{"compound": "TaNbTe8", "space_group": "P422", "method": "RPBE", "volume [Å³/atom]": 31.7}
{"compound": "β-NaS", "space_group": "P63/mmc", "method": "r2SCAN", "volume [Å³/atom]": 21.8, "experiment": "NaS (R-3m): volume = 26.23 Å³/atom (diffraction)"}
{"compound": "Ir₃PdSi₄", "space_group": "Pm", "method": "MACE-MPA-0 (machine-learned potential)", "volume [Å³/atom]": 14.6}
{"compound": "GaP", "method": "PBE", "volume [Å³/atom]": 20.9, "experiment": "volume = 20.24 Å³/atom (diffraction)"}
{"compound": "ordered Mg₀.₅Cd₀.₅S", "space_group": "P3m1", "method": "PBEsol", "volume [Å³/atom]": 24.0}
{"compound": "Y₄SeSTe₄", "space_group": "Imm2", "method": "LDA", "volume [Å³/atom]": 32.8}
{"compound": "BaSeO3", "space_group": "P21/m", "method": "MACE-MPA-0+D3(BJ) (machine-learned potential)", "volume [Å³/atom]": 17.8}
{"compound": "Ga₂Ag₂S₃Te", "space_group": "P1", "method": "PET-OMat-S (machine-learned potential)", "volume [Å³/atom]": 24.3}
{"compound": "MoW₂", "space_group": "Fmmm", "method": "SevenNet-0 (machine-learned potential)", "volume [Å³/atom]": 16.1}
{"compound": "černýite (SnCdCu₂S₄)", "method": "LDA", "volume [Å³/atom]": 20.4}
{"compound": "ZnMg₂As₂P₄", "space_group": "P4̄2m", "method": "r2SCAN", "volume [Å³/atom]": 21.7}
{"compound": "NbMnSi₂", "space_group": "P2₁", "method": "MACE-MPA-0 (machine-learned potential)", "volume [Å³/atom]": 14.4}